According to r2SCAN meta-GGA, rhombohedral Al4InP4As (space group R3m) has a volume per atom of 22 Å³/atom.
At the SevenNet-0 (machine-learned potential) level, monoclinic ordered Sn0.5Ge1.5C (space group Cm) (remark: doubtful: it relaxed to a cell whose proportions differ from the given one's by over 8%) shows an isotropic shear modulus μ (Hill approximation) of 12.05 GPa, an aggregate Young's modulus Y (VRH) of 32.84 GPa, an isotropic Poisson ratio (VRH) of 0.363, an isotropic aggregate VP of 3.139 km/s, a transverse sound velocity vt of the polycrystalline aggregate of 1.455 km/s and a θD^el of 187.8 K.
According to DFT-LDA, Ga3AlO6 (space group R-3) has a calculated energy band gap of 3.1 eV. In the lab, Al0.5Ga1.5O3 (alloy, monoclinic beta, C2/m) shows a band gap of 5.15 eV (film, XPS energy loss onset).
According to rVV10, monoclinic AlSbSe3 (space group C2/m) has a volume per atom of 29 Å³/atom.
According to HISS, rhombohedral ordered Cd0.5Zn0.5Te (space group R3m) has a calculated energy band gap of 2.0 eV.
According to DFT-LDA, delta-Sb2Te has a calculated energy band gap of 0.0 eV.
According to HSE06 hybrid DFT, tetragonal YSrSi (space group I4/mmm) (lattice fixed to that of SrYGa) has a calculated energy band gap of 0.0 eV.
According to PET-OMat-S (machine-learned potential), Ir3Ni2 (space group C2/m) (remark: without LO-TO splitting) has a highest phonon wavenumber at q = 0 (without LO–TO splitting) of 223 cm^-1.